DFT results

* FeS (space group P321): r²SCAN magnetic moment 0.00 μB/atom
* CoHfSnO6 (space group P6322): r²SCAN+U+rVV10 magnetic moment 0.00 μB/atom
* SrAlO2F (space group P31c): r²SCAN magnetic moment 0.00 μB/atom
* Mo3O8 (space group C2/m): r²SCAN+U magnetic moment 0.00 μB/atom
* NdRh2Ge2 (space group I4/mmm): r²SCAN (remark: 4f moments left out) magnetic moment 0.00 μB/atom [observed: saturation moment per atom 0.518 μB (in a saturating field, 4.2 K, extraction magnetometry)]
* K3BAs2 (space group P42/mnm): SCAN magnetic moment 0.00 μB/atom
* BaCO3 (space group Cmcm): r²SCAN magnetic moment 0.00 μB/atom
* Mn4O5(OH)3 (space group P-1): r²SCAN+U (remark: the magnetic order is undecided) magnetic moment 0.00 μB/atom